YSc2N3 (space group P-3m1), -1.6% biaxial strain in the (0001) plane by SCAN => calculated direct gap Eg,dir 1.076 eV
GeSb2Te4, two-dimensional (2D) nanosheet by PBE+D2 => calculated direct gap Eg,dir 0.592 eV
MgZnO2 (space group P-4m2), (001) plane strained biaxially by -1% by GW (G₀W₀@PBE) => calculated direct gap Eg,dir 3.865 eV [experiment: MgZnO2 (alloy, P63mc): band gap 4.5 eV (film)]
Zr2N2O (space group P21/m), -1.5% biaxial strain in the (001) plane by PBE0@PBE => calculated direct gap Eg,dir 3.382 eV